Computed values

At the DFT-PBE level, yttrium tritelluride (P2₁/m, #11) shows a calculated density of 5.61 g cm⁻³, a formation energy with respect to competing phases of 115 meV atom⁻¹, an E_coh per atom of 3.67 eV/atom and an electronic density of states at the Fermi level N(EF) of 0.38 per eV per atom.

At the r²SCAN+D4 level, CN₄S₃ (P1, #1) shows a magnetic moment of 0.0 μB per atom.

At the DFT-r2SCAN level, Na₁₁Bi₄ (P-43m, #215) shows a calculated density of 4.05 g cm⁻³, a formation energy with respect to competing phases of 45 meV atom⁻¹, an E_coh per atom of 1.85 eV/atom and an electronic density of states at the Fermi level N(EF) of 0.56 per eV per atom.

According to AFQMC on cohesion (with the RPA's size correction), vacancy-ordered double perovskite cesium tellurium bromide has an E_coh (AFQMC) of 2.62 eV/atom and a correlation fraction of the cohesive energy (E_coh^corr/E_coh) of 50 %.

According to DFT-r2SCAN, EuHf(BO₃)₂ (R-3, #148) has an average volume per atom of 12 A^3/atom.

According to DFT-PBE, RbClO3 (P213) has a formation energy of -0.7 eV/atom. Experiment gives RbClO3 (R3m) a formation enthalpy of -392.4 kJ/mol (298 K).

According to DFT-r2SCAN, La₂Cr₃O₉ (C2/m, #12) has a calculated density of 5.91 g cm⁻³, a formation energy with respect to competing phases of 116 meV atom⁻¹, an E_coh per atom of 5.84 eV/atom and an electronic density of states at the Fermi level N(EF) of 0.36 per eV per atom.

According to RPBE, K₂BaSiO₄ (I4/mcm, #140) (compare: mixture) has a volume calculated with the RPBE functional of 18.09 A^3/atom and a RPBE enthalpy of formation ΔHf at 0 K of -2.223 eV/atom.

At the DFT-PBE level, K₄PbO₄ (P-1, #2) shows a calculated density of 3.61 g cm⁻³ and an E_coh per atom of 3.37 eV/atom.

At the r²SCAN+rVV10 level, RbInS₂ (I4/mcm, #140) shows a calculated density of 4.10 g cm⁻³, a formation energy with respect to competing phases of 24 meV atom⁻¹ and an E_coh per atom of 3.56 eV/atom.

At the r²SCAN+rVV10 level, CdZn₂Se₃ (Cmc2₁, #36) shows an average volume per atom of 24 A^3/atom.

According to r²SCAN+U+rVV10, KNbVF₆ (Pmmm, #47) has a calculated density of 3.47 g cm⁻³ and a formation energy with respect to competing phases of 133 meV atom⁻¹.

At the DFT-r2SCAN level, DyMoB₄ (Pbam, #55) shows a calculated density of 7.91 g cm⁻³ and a formation energy with respect to competing phases of -43 meV atom⁻¹.

According to DFT-HSE06, CsMg₂Zn₂P₃ (Pmmm, #47) has a theoretical band gap of 1.8 eV.

According to DFT-r2SCAN, ordered Hf₀.₇₅Ti₁.₂₅Al (P-3m1, #164) has a formation energy of -0.3 eV/atom.

At the r²SCAN+rVV10 level, cadmium indium sulfide (I-4, #82) shows an average volume per atom of 25 A^3/atom. Experimentally, CdIn2S4 (Fd-3m) has a volume of 22.48 Å³/atom (diffraction).

According to r²SCAN+U+rVV10, CrICl2 (C2/m) has a largest site-resolved magnetic moment of 2.83 μB, a spontaneous magnetization of 0.00 T and an energy advantage of parallel spin alignment over the best alternative arrangement of -1 meV per magnetic atom.

According to DFT-PBE, Li₂LaGaSe₄ (I-42m, #121) has a formation energy of -1.3 eV/atom.

At the the learned potential PET-OMATPES, at its own relaxed structure and not DFT's level, NbVSCl₅ (P2/m, #10) shows an equilibrium volume predicted by a machine-learned interatomic potential of 24.14 A^3/atom, a MLFF-predicted E_form after MLFF relaxation of -1.447 eV/atom and a ML-potential decomposition energy (negative if stable, all structures relaxed with the same potential) of 58 meV atom⁻¹.

According to r²SCAN+rVV10, NbMoO5Br (Cm) has an average volume per atom of 15 A^3/atom.

At the DFT-PBE level, AgCdInI6 (C2) shows a formation energy of -0.5 eV/atom.

At the r²SCAN+U level, BiMnTaO₆ (P-31c, #163) shows a largest site-resolved magnetic moment of 2.62 μB, a spontaneous magnetization of 0.00 T and an energy advantage of parallel spin alignment over the best alternative arrangement of -1.4 meV per magnetic atom.

According to DFT-r2SCAN, Eu₂O₂Te (I4/mmm, #139) has an average volume per atom of 21 A^3/atom. Measurements on Eu2O2Te (I4/mmm) find a volume of 19.88 Å³/atom (diffraction).

According to DFT-r2SCAN, Ba₃FeO₅ (I422, #97) has a formation energy of -2.5 eV/atom.

According to DFT-r2SCAN, Ca2NbO4 (Cmmm) has a magnetic moment of 0.0 μB per atom.

At the DFT-r2SCAN level, BaPtF₅ (P-1, #2) shows a theoretical band gap of 1.8 eV.

According to DFT-r2SCAN, CuGaGeS₄ (I-4, #82) has a theoretical band gap of 2.0 eV.

At the r²SCAN+U level, Mg₂MnO₃ (P-3m1, #164) shows a calculated density of 4.26 g cm⁻³ and a formation energy with respect to competing phases of 14 meV atom⁻¹.

According to DFT-r2SCAN, Ca₂PbIrO₆ (P2₁/c, #14) has a theoretical smallest valence-to-conduction band separation at the same k-point of 0.42 eV.

According to r²SCAN+rVV10, Cr3O8 (C2/m) has an average volume per atom of 12 A^3/atom.

At the vdW-DF3-opt2 level, Sr3CdCl8 (R-3m) shows a calculated density of 3.11 g cm⁻³.

According to DFT-r2SCAN, ZrFe₅ (F-43m, #216) has a calculated density of 7.57 g cm⁻³, a formation energy with respect to competing phases of -9 meV atom⁻¹, an E_coh per atom of 4.95 eV/atom and an electronic density of states at the Fermi level N(EF) of 0.39 per eV per atom.